Compound	Space group	System	Theory	Remark	Formation energy [eV per atom]	observed
HfTiSi4	F222	-	optB88-vdW	doubtful: it includes the strain energy of another functional's geometry	-0.39	-
BiSc3O6	R3	-	DFT (PBE)	-	-2.90	-
WMo₃S₆Se₂	P3m1, trigonal	-	DFT-LDA	doubtful: it includes the strain energy of another functional's geometry	-0.97	-
ordered TiS₁.₅Se₀.₅	-	two-dimensional (2D) nanosheet	DFT (PBEsol)	-	-1.30	-
HgCd₂S₂Se	P3m1, trigonal	-	DFT (PBEsol)	doubtful: it includes the strain energy of another functional's geometry	-0.45	-
MoLaGe₃	P6₃/mmc, hexagonal	-	DFT (PBE)	-	-0.48	-
calcium ruthenium trioxide	I4/mcm, tetragonal	-	r2SCAN meta-GGA	-	-2.06	-
rock salt vanadium nitride	-	-	DFT (PBEsol)	-	-1.20	formation enthalpy -52 kcal/mol (298 K)
WHf₅N₆	P4/mmm, tetragonal	-	DFT (PBE)	doubtful: it includes the strain energy of another functional's geometry	-1.50	-
PtPdGe₂	Pmn2₁, orthorhombic	-	rSCAN	doubtful: it includes the strain energy of another functional's geometry	-0.45	-
In₅CuSe₈	F4̄3m, cubic	-	r2SCAN+D4	doubtful: it includes the strain energy of another functional's geometry	-0.64	-
Ge2Sc2Te5	P-3m1	-	MACE-MPA-0 (machine-learned potential)	doubtful: it includes the strain energy of another functional's geometry	-0.68	-
VTiO₄	Cmmm, orthorhombic	-	DFT-LDA	doubtful: it includes the strain energy of another functional's geometry	-3.07	-
SnTiBa₂O₆	Fm3̄m, cubic	-	DFT (PBE)	-	-2.62	-
HgPb₅S₆	P6̄m2, hexagonal	-	DFT-LDA	-	-0.40	-
LaB₁₂Ge	P4/mmm, tetragonal	-	MACE-MPA-0 (machine-learned potential)	-	-0.13	-
Cd₄S₂SeTe	Pm, monoclinic	-	PET-OMat-S (machine-learned potential)	doubtful: it includes the strain energy of another functional's geometry	-0.39	-
ReSnTe₄	P3m1, trigonal	-	r2SCAN+rVV10	-	0.13	-
Ir₃CoHf₂Si₄	C222, orthorhombic	-	MACE-MPA-0 (machine-learned potential)	-	-0.83	-
hafnium silicate	R3̄m, rhombohedral	-	SevenNet-0+D3(BJ) (machine-learned potential)	-	-2.90	HfSiO4 (I41/amd): formation enthalpy -3.542 eV/atom (powder, 298 K, drop solution calorimetry)
BeGeP₂	P3m1, trigonal	-	PBE+D3(BJ)	doubtful: it includes the strain energy of another functional's geometry	-0.20	-
NiPd	P-6m2	-	PET-OMat-S (machine-learned potential)	-	0.08	-
CuSn3O4	P4/mmm	-	MACE-MPA-0 (machine-learned potential)	-	-0.92	-
AuSbAsCl	R3m, rhombohedral	-	DFT (PBEsol)	-	-0.05	-